- AgBaOBr [Pmma]: PBE mean atomic volume 30.8 Å³/atom
- V2PtC [P63/mmc]: r2SCAN formation energy -0.64 eV/atom
- chalcopyrite TlCuS2 [I-42d, No. 122]: r2SCAN density 6.19 g/cm^3, energy above the convex hull of competing phases 1 meV per atom, cohesive energy per atom 3.29 eV/atom, DOS at the Fermi level 0.02 per eV per atom; vs expt.: density 6.32 g/cm³ (chalcopyrite)
- TlAuPSe3 [C2/m]: PBE net magnetization 0.00 μB per atom
- LuBiO3 [R3c, No. 161]: r²SCAN+rVV10 density 9.63 g/cm^3, energy above the convex hull of competing phases 41 meV per atom, cohesive energy per atom 5.73 eV/atom
- CaPd4Ti2O13 [P-1, No. 2]: r2SCAN formation energy -1.46 eV/atom
- PtCuAl [P-3m1, No. 164]: r2SCAN density 11.59 g/cm^3, energy above the convex hull of competing phases 63 meV per atom, cohesive energy per atom 5.07 eV/atom, DOS at the Fermi level 0.29 per eV per atom
- lithium trichlorostannate (LiSnCl3) [R3c, No. 161]: HSEsol mean atomic volume 24.5 Å³/atom
- LiMgNi2H6 [P4/mmm]: r2SCAN net magnetization 0.00 μB per atom
- ruarsite (RuAsS) [P2_1/c, No. 14]: r2SCAN theoretical band gap Eg 1.02 eV; vs expt.: optical gap 1.2 eV (arsenopyrite type, 298 K, approximate, diffuse reflectance)
- Li2CdPb [F-43m, No. 216]: r2SCAN elastic shear modulus 17 GPa, elastic modulus (E) 44 GPa
- NiS3 [P2_1, No. 4]: PBE density 2.59 g/cm^3, energy above the convex hull of competing phases 33 meV per atom, cohesive energy per atom 3.68 eV/atom
- Cu6PS5Br [R3c, No. 161]: HSE06 mean atomic volume 17.8 Å³/atom; vs expt.: Cu6PS5Br (Cc): volume 17.41 Å³/atom (diffraction)
- OsBe4Si [F-43m, No. 216]: r2SCAN net magnetization 0.00 μB per atom
- lead(II) metasilicate (PbSiO3) [P2_12_12_1, No. 19]: PBE theoretical band gap Eg 3.51 eV
- Pb3Mo2F12 [P-6, No. 174]: r2SCAN maximum local magnetic moment 1.14 μB, spontaneous magnetization 0.00 T, energy gain of the FM state over the most stable alternative spin configuration -203 meV per magnetic atom
- SrZn [Cmcm, No. 63]: r2SCAN maximum local magnetic moment 0.03 μB, spontaneous magnetization 0.03 T, modulus of the electron spin polarization P(EF) 3 %, energy gain of the FM state over the most stable alternative spin configuration 2 meV per magnetic atom
- NiMn2FeO6 [R3], transition: Curie: r²SCAN linear response Curie-Weiss temperature from linear response -609 K, magnon bandwidth from linear-response theory 130 meV
- TlVI3 [P6_3/mmc, No. 194]: PBE formation energy -0.51 eV/atom
- O'3-sodium nickel dioxide: a test of r²SCAN+U's magnetic order (no splitting calculated) HSE06 mean altermagnetic band splitting 0.000 eV
- LiTa2MoH6 [C2/m, No. 12]: r2SCAN formation energy -0.09 eV/atom
- Li3Ba2NbN4 [C2/c]: r2SCAN theoretical direct band gap 2.93 eV
- LaGeRuO6 [P-31m, No. 162], transition: Néel: r²SCAN linear response Curie-Weiss temperature from linear response -787 K
- BaIrIn4 [Pmma, No. 51]: r2SCAN net magnetization 0.00 μB per atom
- Y2PtTl [Fm-3m, No. 225]: r2SCAN theoretical band gap Eg 0.00 eV
- HfReOs [Cmcm, No. 63]: PBE density 18.00 g/cm^3, energy above the convex hull of competing phases 64 meV per atom, cohesive energy per atom 7.94 eV/atom, DOS at the Fermi level 1.00 per eV per atom
- Li3LuP2 [P-3m1, No. 164]: r2SCAN mean atomic volume 15.4 Å³/atom
- Be4BN [I4_1/amd, No. 141]: r2SCAN mean atomic volume 7.1 Å³/atom
- Sc3Te [Pm-3m, No. 221]: PBE net magnetization 0.47 μB per atom
- perovskite potassium trifluoroferrate(II): r2SCAN density 3.65 g/cm^3, energy above the convex hull of competing phases 16 meV per atom, cohesive energy per atom 4.31 eV/atom
- YPd2Pt [P4_2/mmc, No. 131]: r2SCAN mean atomic volume 17.2 Å³/atom
- YScF6 [Fm-3m, No. 225]: r²SCAN+U theoretical band gap Eg 7.58 eV